Lu2SnN (R-3m, no. 166)
functional: rev-vdW-DF2
calculated energy band gap: 0.00 eV

La4Se3SAt4 (Cm, no. 8)
functional: r2SCAN+rVV10+SOC
calculated energy band gap: 2.09 eV

LiHfIrSi (F-43m)
functional: vdW-DF-cx
calculated energy band gap: 1.71 eV

ReB2 (rhenium diboride) (R-3m, no. 166), (10-10)-plane biaxial strain: -0.8%
functional: LDA
calculated energy band gap: 0.00 eV

Ti6W3Ni2Pd (Immm, no. 71)
functional: HSE
calculated energy band gap: 0.00 eV

Ag3PS4 (silver tetrathiophosphate) (Pmn21, no. 31), (100)-plane biaxial strain: +1%
functional: HSE
calculated energy band gap: 2.21 eV
measured: unstrained Ag3PS4 (Pmn21): band gap 2.43 eV (powder, diffuse reflectance)

YLuCuO2 (I4mm)
functional: optPBE-vdW
calculated energy band gap: 0.00 eV

LuZnPO (R-3m, no. 166), uniaxially strained by -1.6% along [1-100]
functional: r2SCAN0
calculated energy band gap: 2.47 eV